Calculated properties

According to PET-OMat-S (machine-learned potential), BaZnGa (C2/m) has a formation energy of -0.3 eV/atom.
According to PET-OMat-S (machine-learned potential), V2B3 (Cmcm) (remark: without LO-TO splitting) has a highest zone-center phonon of 909 cm-1.
At the r2SCAN+D3(BJ)-ATM level, In4GaP5 (I-4, #82) (uniaxial strain ε = -3% along [100]) shows an energy relative to the unstrained cell of 5.139 meV/atom and a uniaxial stress, positive in tension of -2.188 GPa.
According to GGA-PBEsol, TiRuCoGa (F-43m, #216) (at a pressure of 2 GPa) (remark: without LO-TO splitting) has a highest zone-center phonon of 263 cm-1.
According to HSE06+D3(BJ), tantalum(V) oxide (Pmmn, #59) (with the lattice vectors of V2O5) has a theoretical smallest direct gap of 4.210 eV. In experiments on unstrained Ta2O5 (Amm2), the band gap is 4.0 eV (powder, diffuse reflectance).
At the r2SCAN meta-GGA level, Ba2TlTaO6 (Fm-3m) shows a highest zone-centre vibration of the computed cell of 806.7 cm⁻¹.
At the PET-MAD-S 1.6+D3(BJ) (machine-learned potential) level, Be2Zn3CdS4Te2 (P1, #1) shows a volume of 21 Å³/atom.
According to r2SCAN meta-GGA, SrPtTe (I4_1md, #109) (remark: without LO-TO splitting) has a highest zone-center phonon of 175 cm-1.
According to rMS-RPBEl, SrNi2Al9 (P6/mmm, #191) has a density of states within about 0.4 eV of the Fermi level of 0.351 states/eV per atom.
According to HSE06 hybrid DFT, MoIr5 (Cmmm, #65) (at a pressure of 8 GPa) has a theoretical band gap of 0.0 eV.
At the DFT-LDA level, K3BrCl2F6 (C2/m) (remark: doubtful: it includes the strain energy of another functional's geometry) shows a formation energy of -1.9 eV/atom.
At the r2SCAN+rVV10 level, Ni4CuAl3 (P4/mmm, #123) shows a density of states within about 0.2 eV of the Fermi level of 0.445 states/eV per atom.